DFT (r2SCAN) run on monoclinic WO₃ in P2₁/c finished: lattice constant a = 7.630 Å, lattice constant b = 7.398 Å, lattice constant c = 10.70 Å, density = 7.149 g/cm³, mean distance to the nearest neighbour = 1.789 Å, β of the conventional cell = 134.5 ° [experiment: a = 7.297, b = 7.528, c = 7.68 Å (monoclinic, powder, P21/n setting, XRD Rietveld refinement, on the paper's own axes), density = 7.2 g/cm³ (monoclinic)]
DFT (r2SCAN) run on CdIn₂GeSbAs₃ in Cm, +0.75% uniaxial strain along [010] finished: lattice constant a = 8.711 Å, lattice constant b = 8.782 Å, lattice constant c = 7.348 Å, density = 5.542 g/cm³, mean distance to the nearest neighbour = 2.551 Å, shortest distance from Sb to its first shell of neighbours = 2.629 Å